First-principles data

According to PBEsol, TiHfN2H2 (P4mm) (remark: without LO-TO splitting) has a top optical phonon of 1065 cm⁻¹.
According to LDA, WMn2Ge (P4/mmm) (remark: without LO-TO splitting) has a top optical phonon of 318 cm⁻¹.
At the PET-OMat-S (machine-learned potential) level, BaSiTe3 (C2/m) (remark: without LO-TO splitting) shows a top optical phonon of 373 cm⁻¹.
At the MACE-MPA-0 (machine-learned potential) level, Zr7Te (Fm-3m) (remark: without LO-TO splitting) shows a top optical phonon of 133 cm⁻¹.
At the PET-MAD-S 1.6+D3(BJ) (machine-learned potential) level, C28H24N2O4S4 (P-1) (under 0.5 GPa) (remark: without LO-TO splitting) shows a top optical phonon of 3219 cm⁻¹.
At the MACE-MPA-0 (machine-learned potential) level, Mn6Pt2Fe (C2/m) (remark: not the ground state; without LO-TO splitting) shows a top optical phonon of 192 cm⁻¹.
At the LDA level, AlB2-type vanadium diboride (-2.4% biaxial strain parallel to (0001), zero out-of-plane strain) (remark: without LO-TO splitting) shows a top optical phonon of 1047 cm⁻¹.
At the PET-OMat-S (machine-learned potential) level, In6AlN7 (I4/mmm) (remark: without LO-TO splitting) shows a top optical phonon of 700 cm⁻¹.
At the r2SCAN level, Au2Ba4SbP (P2/m) (remark: without LO-TO splitting) shows a top optical phonon of 184 cm⁻¹.
At the PBEsol level, AgAu3La4 (Pmm2) (remark: without LO-TO splitting) shows a top optical phonon of 123 cm⁻¹.
At the HSE06 level, GaV3C (Pm-3m) (remark: doubtful; without LO-TO splitting) shows a top optical phonon of 644 cm⁻¹.
At the MACE-MPA-0 (machine-learned potential) level, IrHf3 (Pm-3n) (remark: without LO-TO splitting) shows a top optical phonon of 132 cm⁻¹.
According to HSE06, InTa4C2As (P-6m2) (remark: without LO-TO splitting) has a top optical phonon of 667 cm⁻¹.
According to PET-MAD-S 1.6 (machine-learned potential), Li2AuTaSe2S2 (Fmm2) (remark: without LO-TO splitting) has a top optical phonon of 422 cm⁻¹.
According to vdW-DF2, Co2BeSi (P4/mmm) (remark: without LO-TO splitting) has a top optical phonon of 444 cm⁻¹.
According to MACE-MPA-0 (machine-learned potential), La2FeRu2Ni (C2/m) (remark: without LO-TO splitting) has a top optical phonon of 205 cm⁻¹.
According to PET-MAD-S 1.6 (machine-learned potential), Al2Na2SeS3 (C2) (remark: without LO-TO splitting) has a top optical phonon of 449 cm⁻¹.
According to PBEsol, AcCsS2 (P63/mmc) (remark: without LO-TO splitting) has a top optical phonon of 244 cm⁻¹.
At the GFN1-xTB (tight binding) level, B4AlP3As2 (Imm2) (remark: without LO-TO splitting) shows a top optical phonon of 686 cm⁻¹.
According to MACE-MPA-0 (machine-learned potential), Pt5W (P4/mmm) (remark: without LO-TO splitting) has a top optical phonon of 162 cm⁻¹.
At the PBEsol level, AuBaP (I-4m2) (remark: without LO-TO splitting) shows a top optical phonon of 294 cm⁻¹.
At the PET-OMat-S (machine-learned potential) level, WCrNi (Imma) (remark: without LO-TO splitting) shows a top optical phonon of 402 cm⁻¹.
At the LDA level, V2U (Fd-3m) (remark: without LO-TO splitting) shows a top optical phonon of 356 cm⁻¹.
At the SevenNet-0 (machine-learned potential) level, AgInSrSSe2 (Cmcm) (remark: without LO-TO splitting) shows a top optical phonon of 218 cm⁻¹.
According to Stillinger-Weber (force field), Zn2Cd3STe4 (R3m) (remark: without LO-TO splitting) has a top optical phonon of 363 cm⁻¹.
At the r2SCAN level, Be4CdS2Se3 (I-4m2) (remark: without LO-TO splitting) shows a top optical phonon of 604 cm⁻¹.
At the PBEsol level, double perovskite BYNO (+2.4% biaxial strain parallel to (001), zero out-of-plane strain) (remark: without LO-TO splitting) shows a top optical phonon of 759 cm⁻¹. As measured, unstrained Ba2YNbO6 (Fm-3m) has a highest zone-centre phonon of 806 cm⁻¹ (powder, Raman).
At the HSE06+D3(BJ) level, C4H8N10S8 (P-1) (remark: without LO-TO splitting) shows a top optical phonon of 3417 cm⁻¹.
At the PBEsol level, MgPb2Si2O7 (P-421m) (remark: without LO-TO splitting) shows a top optical phonon of 1027 cm⁻¹.
According to SevenNet-0 (machine-learned potential), RuHf3Ca4O12 (P4/mmm) (remark: without LO-TO splitting) has a top optical phonon of 812 cm⁻¹.
At the PBEsol level, Mg3Hg3Se5Te (P3m1) (remark: without LO-TO splitting) shows a top optical phonon of 292 cm⁻¹.
According to PBEsol, PtRu (P4/mmm) (remark: without LO-TO splitting) has a top optical phonon of 213 cm⁻¹.